DFT results

- Ta4NbVN6 (tantalum niobium vanadium nitride) in P-6, hexagonal, at 2.5 GPa: DFT-PBEsol volume 10.8 Å³/atom
- Si11C in Pm, +1% biaxial strain in the (001) plane, other dimensions held: DFT-r2SCAN density of states within about 0.4 eV of the Fermi level 0.042 states/eV per atom, energy relative to the unstrained cell 2.802 meV/atom, mean in-plane stress, positive in tension 2.443 GPa
- zircon-type ZrSiO4: PBE0@PBE computed smallest direct gap 7.797 eV
- Cd2Ru2O7 in Fd-3m: DFT-PBE (remark: doubtful: it includes the strain energy of another functional's geometry) energy of formation -1.00 eV/atom
- Ba3PbTi2O9 (barium lead titanium oxide) in P4mm, tetragonal, at 15 GPa: DFT-PBEsol hole mass (harmonic mean over directions) 0.519 m_e
- Ti2AlC MAX phase, at 12 GPa: PET-OMat-S (machine-learned potential) volume 13.0 Å³/atom
- ZrSi5C3Ge3 in P3m1: DFT-PBE density of states within about 0.4 eV of the Fermi level 0.304 states/eV per atom
- ordered Sn0.5Si0.5O2 in I41md, tetragonal: PBE+D3(BJ) hole mass (harmonic mean over directions) 1.446 m_e
- GaAl4As4Sb in R3m, -2.4% biaxial strain in the (0001) plane, other dimensions held: DFT-PBE energy relative to the unstrained cell 14.42 meV/atom, mean in-plane stress, positive in tension -4.049 GPa
- MoReTe4 (molybdenum rhenium telluride) in P-6m2, hexagonal: PBE+D3(BJ) density of states within about 0.2 eV of the Fermi level 0.564 states/eV per atom, spin polarisation near the Fermi level 24.33 %, largest spin moment on one atom 0.491 μB
- KBiRu2O6 in Imm2: SevenNet-l3i5 (machine-learned potential) energy of formation -1.07 eV/atom
- HfZrNb2O8 (hafnium zirconium niobium oxide) in Pmm2, orthorhombic, +1.5% biaxial strain in the (001) plane: MACE-MPA-0 (machine-learned potential) energy relative to the unstrained cell 8.227 meV/atom, mean in-plane stress, positive in tension 7.720 GPa
- cubic HfO2: DFT-PBEsol (remark: doubtful) lowest optical phonon at the zone centre (negative if imaginary) 258.3 cm⁻¹
- ZrTi3Si3Ge in Pm, monoclinic, -1.2% biaxial strain in the (001) plane: r²SCAN+rVV10 density of states within about 0.2 eV of the Fermi level 0.277 states/eV per atom
- LaGdV2O6 (lanthanum gadolinium vanadium oxide) in P4/mmm, tetragonal: MACE-MPA-0 (machine-learned potential) (remark: not the ground state) volume 12.2 Å³/atom
- Mg3Hg3As2P in P-6, hexagonal: DFT-r2SCAN (remark: doubtful: it includes the strain energy of another functional's geometry) energy of formation -0.17 eV/atom
- tetragonal perovskite BaTiO3, +0.5% biaxial strain in the (100) plane: DFT-PBEsol energy relative to the unstrained cell 0.461 meV/atom, mean in-plane stress, positive in tension 1.177 GPa
- Ta3VO10 (tantalum vanadium oxide) in Pm, monoclinic, +2% uniaxial strain along [100], other dimensions held: DFT-r2SCAN mean distance to the nearest neighbour 1.838 Å, shortest distance from V to its first shell of neighbours 1.600 Å, longest distance from V to its first shell of neighbours 1.758 Å
- hcp La, +2.4% uniaxial strain along [11-20]: DFT-PBEsol volume 34.9 Å³/atom; vs expt.: unstrained La (Fm-3m): volume = 37.30 Å³/atom (diffraction)
- rutile TiO2 in P42/mnm, +1.5% biaxial strain in the (100) plane: optB86b-vdW volume 10.6 Å³/atom; vs expt.: unstrained TiO2 (P42/mnm): volume = 10.40 Å³/atom (diffraction)
- Ge3Sb2S3Te3 in Cm, monoclinic, +0.75% biaxial strain in the (100) plane: DFT-PBEsol volume 26.2 Å³/atom
- Ba2ZrPbO6 (barium zirconium lead oxide) in P4/mmm, tetragonal: GW (G0W0@PBE) computed smallest direct gap 1.311 eV
- monoclinic InSe: PBE+D3(BJ) hole mass (harmonic mean over directions) 0.227 m_e; vs expt.: InSe (γ, R3m): hole mass = 0.73 m_e (in the basal plane, photoluminescence)
- VPtTe4 in P2/m, -1.2% biaxial strain in the (001) plane: DFT-PBEsol volume 24.6 Å³/atom
- Sr3SSe2 in P-6m2, hexagonal: DFT (LDA) (remark: doubtful: it includes the strain energy of another functional's geometry) energy of formation -2.09 eV/atom
- ZrTi2VO8 (zirconium titanium vanadium oxide) in Cmm2, orthorhombic: DFT-PBE largest spin moment on one atom 0.929 μB
- GeSe, ultrathin sheet, +0.5% biaxial strain in its plane: DFT-PBE mean distance to the nearest neighbour 2.568 Å, height between the outermost atoms 1.442 Å, shortest distance from Ge to its first shell of neighbours 2.568 Å, longest distance from Ge to its first shell of neighbours 2.568 Å
- CdMnTe2 (cadmium manganese telluride) in Cm, monoclinic, +1.5% biaxial strain in the (001) plane, other dimensions held: DFT-PBE mean electron mass 0.13 m_e
- SnGe3S2Se2 in Imm2: DFT-PBE lattice constant a 5.692 Å, lattice constant b 5.738 Å, lattice constant c 11.79 Å, density 4.819 g/cm³, mean distance to the nearest neighbour 2.564 Å, shortest distance from S to its first shell of neighbours 2.412 Å
- ordered Sc0.25Ga0.75N in Pm, monoclinic: DFT-PBEsol (remark: doubtful) hole mass (harmonic mean over directions) 0.530 m_e
- Na4RuO4 (sodium ruthenium oxide) in I4/m, tetragonal: MACE-MPA-0 (machine-learned potential) lowest optical phonon at the zone centre (negative if imaginary) 138.7 cm⁻¹
- Sr3Sb4 (strontium antimonide) in Fdd2, orthorhombic: DFT-PBEsol energy of formation -0.84 eV/atom